Computed values

| Crystal | Space group | System | Theory | Remark | Computed lowest direct bandgap [eV] | observed |
|---|---|---|---|---|---|---|
| Al2B3N5 | No. 5 | (1 0 0) surface plane, film 6.3 angstroms in thickness | HSE06@PBE | - | 4.744 | - |
| h-MgO | P63/mmc | (10-10) surface, 12.1 Å film | DFT-LDA | - | 3.064 | bulk MgO (rock-salt, Fm-3m): band gap = 7.8 eV (approximate) |
| Al2InGa3Sb6 | Cm | (010) surface, 19.7 Å film | HSE03 | - | 0.957 | - |
| c-BP | - | (1 1 0) surface plane, film 20.8 angstroms in thickness | r²SCAN+D3(BJ) | - | 1.684 | BP (F-43m): smallest direct gap = 4.25 eV (film, photo- and electroreflectance) |
| Si2N2O | - | (110) slab, roughly 9 Å in thickness, outermost N sites occupied by P | HSE06@PBE | - | 2.948 | - |
| ordered Mg0.4Zn0.6Te | No. 160 | - | PBE+D3 | - | 1.480 | - |
| GaAlSbBi | - | (11-20) slab, about 9 Å thick, orientation given in the ordered crystal's axes, with arsenic in place of the outermost bismuth | HSE06@PBE | - | 1.145 | - |
| indium gallium sulfide InGaS3 | No. 161 | - | HSE06@PBE | - | 1.315 | InGaS3 (P61): band gap = 2.73 eV (imaging spectroscopic ellipsometry) |
| Bi3SbTe6 | No. 8 | freestanding sheet, layer number N = 1 | HSE06@PBE | doubtful: the k-points may have missed a band edge, or a crossing of bands | 1.629 | - |
| beryllium chloride BeCl2 | No. 164 | freestanding sheet, N = 3 layers | HSE | - | 7.717 | - |
| w-BN | No. 186 | (11-20) surface plane, film 6.4 angstroms in thickness | DFT-LDA | - | 3.929 | BN (hexagonal (h-BN), P63/mmc): smallest direct gap = 6.45 eV (film, doped, 300 K, photocurrent excitation spectroscopy) |
| Ge2PBr | No. 31 | - | HSE06@PBE | - | 1.702 | - |